Simulation summary

PBEsol run on SnSi2C3 in Cmc21 (remark: doubtful) finished: electron effective mass = 0.33 m0
PBEsol run on ordered Ga₁.₅Al₀.₅O₃ in Cm, uniaxial strain ε = -2% along [001] finished: V/N = 10.2 Å^3/atom
PBE run on wurtzite CdSe in P63mc, -1% uniaxial strain along [0001] finished: mean ε_trans = 0.304 %
MACE-MPA-0 (machine-learned potential) run on NbBa₂ScO₆ in P4/mmm, under biaxial strain of -1.6% in the (001) plane finished: V/N = 14.3 Å^3/atom
PBE run on Ag₃LaSi₂ in P6/mmm, at the lattice parameters of LaRu₃Si₂ finished: ⟨dNN⟩ = 2.581 Å, ⟨d⟩ from the Ag site to its 4 NNs = 2.440 Å
PBE+U run on CsMnInF6 in Imma finished: heat of formation = -2.98 eV per atom
LDA run on zinc-blende magnesium telluride finished: electron effective mass = 0.16 m0
PBE run on rutile (titanium dioxide) finished: elastic-constant Debye temperature TD = 772.9 K [measured: Debye temperature 778.1 K (rutile, 298 K, from elastic constants, Hill average of single-crystal elastic constants, resonance)]
HSE06 run on SnPbO₂, freestanding sheet, +0.75% uniaxial strain along the shortest lattice vector finished: computed direct band gap = 3.427 eV
PET-MAD-S 1.6+D3(BJ) (machine-learned potential) run on ordered Sc₀.₇₅Al₀.₂₅N in R3̄m, under biaxial strain of -0.75% in the (101̄0) plane finished: V/N = 10.3 Å^3/atom
PBEsol run on TiHfSi₄N₈ in Pm finished: V/N = 11.8 Å^3/atom
PBE run on PdRuCu₆N₂ in P4/mmm (remark: doubtful) finished: highest spin magnetic moment among all atomic sites = 1.429 μB
r2SCAN run on Nb2SSe3, sheet (remark: doubtful) finished: vacuum work function = 5.85 eV
r2SCAN run on GaInO₃ in R3̄c finished: computed direct band gap = 2.182 eV [measured: GaInO3 (β-Ga2O3 type, C2/m): band gap 3.3 eV (approximate)]
PBE+U run on K₂Ge₂Cr₂O₇ in P1 finished: highest spin magnetic moment among all atomic sites = 3.700 μB
HSE06@PBE run on AlGaPSb in Pmm2 (remark: doubtful: the step to a band edge, which was taken from another method's bands, may not hold here) finished: computed direct band gap = 0.983 eV
LDA run on B1 silver(I) fluoride finished: V/N = 13.7 Å^3/atom [measured: volume 14.89 Å³/atom (diffraction)]
PBEsol run on Hg₂AsF in R3m, under an applied pressure of 2 GPa finished: density of states N(E) averaged over approximately EF ± 0.2 eV = 0.219 states/eV per atom, ⟨vF⟩ = 5.215 10⁵ m/s
LDA run on VTiNb₂O₈ in Pmmm (remark: doubtful: the cells may be in different spin or electronic states, so their differences needn't come from the stated change) finished: density of states N(E) averaged over approximately EF ± 0.4 eV = 0.534 states/eV per atom
SevenNet-0 (machine-learned potential) run on 3R delafossite CuYO₂ finished: V/N = 15.8 Å^3/atom
PBEsol run on VNbTi₂N₄ in C2/m, +3.6% biaxial strain in (001), no Poisson relaxation finished: ⟨dNN⟩ = 2.080 Å, distance from titanium to the closest atom in its first coordination shell = 2.033 Å, maximum first-shell bond length around titanium = 2.223 Å
PBEsol run on ordered PbSe₀.₇₅Te₀.₂₅ in C2/m, +1.5% biaxial strain in (100), no Poisson relaxation finished: computed direct band gap = 0.386 eV
PBE run on ordered Sn₀.₅Ge₀.₂₅Si₀.₂₅ in Pm, uniaxial strain ε = -3% along [001] finished: maximum first-shell bond length around germanium = 2.726 Å, mean ε_trans = 0.608 %
r2SCAN run on Mn₂Ti Laves phase, at the lattice parameters of HfMn₂ finished: computed VBM–CBM gap = 0.00 eV